C16H12F16I2N2 (P-1): calculated and measured properties

Volume. Calculations give 11.54 Å³/atom with r2SCAN+rVV10. Measurements give 12.42 Å³/atom (200 K, diffraction).